First-principles data

Within GLLB-SC, ScGe2SbTe5 [P3m1] (biaxial ε_∥ = -1%, (0001) plane) is found to have a calculated minimum direct band gap of 0.697 eV. In experiments on unstrained BaTiO3 (P4mm), the band gap is 3.2 eV. Within GW (G₀W₀@PBEsol), orthorhombic perovskite BTO (uniaxially strained by -0.75% along [001]) is found to have a calculated E_g of 3.73 eV. Within DFT (LDA), GaAlN2 [P3m1] (uniaxially strained by -2.25% along [11-20]) is found to have an ε_s of 9.0. NbMoCo6 [P-6m2] was studied in DFT (PBE), where its volume equals 11.8 Å3/atom. Within DFT (PBEsol), Sc3Al2InN6 [C2/m] (-1.5% biaxial strain in the (001) plane) is found to have a longest N bond length in the first coordination shell of 2.334 Å and an ε_zz (z normal to the (001) plane) of 0.947 %. Within rSCAN, SrAl2ZrO6 [I-42m] is found to have a calculated E_g of 3.28 eV. TiTaNbC3 [P-3m1] (0% unlike-species pairs, P-3m1 ordering) was studied in SevenNet-l3i5 (machine-learned potential), where its ΔE relative to the P3m1 configuration equals 10.41 meV per atom. Zr2GeSi3 [C2] was studied in DFT (PBEsol), where its formation enthalpy equals -0.65 eV per atom. A sheet of WMoS4 (ε_biax = -2% in plane) was studied in DFT (PBE), where its calculated minimum direct band gap equals 1.820 eV. AgGaSeTe [I2_12_12_1] was studied in DFT (PBEsol), where its bulk elastic modulus equals 53 GPa. Within MACE-MPA-0+D3(BJ) (machine-learned potential), Janus SnSSe is found to have a shear modulus (VRH average) of 19.48 GPa, a Hill-averaged Young's modulus of 48.65 GPa, an elastic stiffness constant C11 of 109.6 GPa, an elastic stiffness constant C12 of 37.77 GPa, an elastic stiffness constant C13 of 8.33 GPa and an elastic stiffness constant C33 of 30.36 GPa. Ba2ZrTiO6 [P4/mmm] (uniaxially strained by -1.5% along [110]) was studied in revPBE, where its calculated minimum direct band gap equals 2.025 eV. As measured, CoFe (phase not stated) has a saturation moment per atom of 2.4 μB (293 K). Within r²SCAN+rVV10, CoFe [Fd-3m] is found to have a net spin moment of 2.28 μB/atom. Within DFT (r2SCAN), antiperovskite Co3SnC [Pm-3m] is found to have a DOS within ~0.2 eV of E_F of 0.381 states/eV per atom, a spin polarization near the Fermi level of -40.52 % and a maximum local spin moment of 1.023 μ_B. WSTe [R3m] was studied in PBE+D3(BJ), where its formation enthalpy equals -0.45 eV per atom. Within DFT (PBEsol), GeSiO4 [P21212] (+2.4% biaxial strain in the (100) plane, other dimensions held) is found to have a calculated E_g of 2.52 eV.